[HISS] intermetallic Sc₃Pb₂ (R3̄m): calculated electronic band gap = 0.00 eV
[r2SCAN+D3(BJ)] VS2 (R-3m), +1.6% biaxial strain in the (0001) plane: calculated electronic band gap = 0.00 eV
[AM05] Mg₅Zn₂O₇ (magnesium zinc oxide) (I4/mmm), pressurized to 5 GPa: calculated electronic band gap = 2.76 eV
[r2SCAN0] Cd₃SSeTe (Imm2): calculated electronic band gap = 2.29 eV
[M08-SO] K₃Ag₃Sb₂ (potassium silver antimonide) (R3̄m): calculated electronic band gap = 3.19 eV
[DFT-PBEsol] YNbO₄ (yttrium niobium oxide) (P2₁/c): calculated electronic band gap = 2.20 eV [experimental value: YNbO4 (monoclinic fergusonite, C2/c): band gap 4.55 eV (powder, UV-vis diffuse reflectance)]
[DFT (r2SCAN)] Al₄PAsSb₂ (R3m): calculated electronic band gap = 0.91 eV
[LC-ωPBE+SOC] RbMg4Sb3 (P4/mmm), at 8 GPa: calculated electronic band gap = 4.47 eV